First-principles data

Compound, Space group, System, Theory, Remark, Result, experiment
Fr2CuAgSO3, "Cm, No. 8", -, GGA-PBEsol, doubtful: the cell and its end members may not have kept one structure, mixing energy relative to Fr2CuAgO4 and Fr2CuAgS4 in the Amm2 structure 44.18 meV/atom, -
Ca3CoC4, "C2/m, No. 12", "+1% (100) biaxial strain, out-of-plane dimension fixed", GGA-PBEsol, without LO-TO splitting, ω_max(Γ) 1618 cm⁻¹, -
Be2Cd3Se5, "R3m, No. 160", -, LAK, doubtful: it includes the strain energy of another functional's geometry, E_form -0.70 eV per atom, -
Mg3TiRh4, "P4/mmm, No. 123", -, HSE, -, E_form -0.84 eV per atom, -
Nb2Pt, "I4/mcm, No. 140", -, HSE, -, E_form -0.50 eV per atom, -
Si2GeC, "Cm, No. 8", -, GGA-PBEsol, -, mean atomic volume 13.2 A^3/atom, -
Mn2CoSn3, "Cmmm, No. 65", -, DFT-LDA, -, net magnetization 0.77 μB/atom, -
KRbLaYTe4, "P2/m, No. 10", "+1.6% (001) biaxial strain, out-of-plane dimension fixed", PET-OMat-S (machine-learned potential), -, E_strain 3.798 meV/atom; average in-plane stress (σxx + σyy)/2 (tensile > 0) 0.941 GPa, -
PbAl2O4 (lead aluminate), "P6322, No. 182", -, r²SCAN, -, mean atomic volume 14.1 A^3/atom, PbAl2O4 (P1): volume 14.14 Å³/atom (diffraction)
Si4GeSn3, "Cmm2, No. 35", "+4.5% (001) biaxial strain, out-of-plane dimension fixed", PET-MAD-S 1.6 (machine-learned potential), -, E_strain 42.06 meV/atom; average in-plane stress (σxx + σyy)/2 (tensile > 0) 5.338 GPa, -
MgHfSiO5, "Cc, No. 9", 12 GPa, r²SCAN, -, "lowest zone-centre optic mode frequency (negative when imaginary) 25.25 cm⁻¹; orientationally averaged electronic relative permittivity εr,∞ 3.254; zero-frequency electronic refractive index (directional average) 1.804", -
LiZnSb (lithium zinc antimonide), "F-43m, No. 216", -, GGA-PBEsol, -, theoretical minimum direct energy gap 0.758 eV, -